Calculated properties

monoclinic Be₂ZnSe₃ (Cc, No. 9); DFT-r2SCAN; average volume per atom: 18.9 Å3/atom
cotunnite HfO2 (Pnma); DFT-r2SCAN; average volume per atom: 9.9 Å3/atom [lab value: HfO2 (P21/c): volume = 11.53 Å³/atom (diffraction)]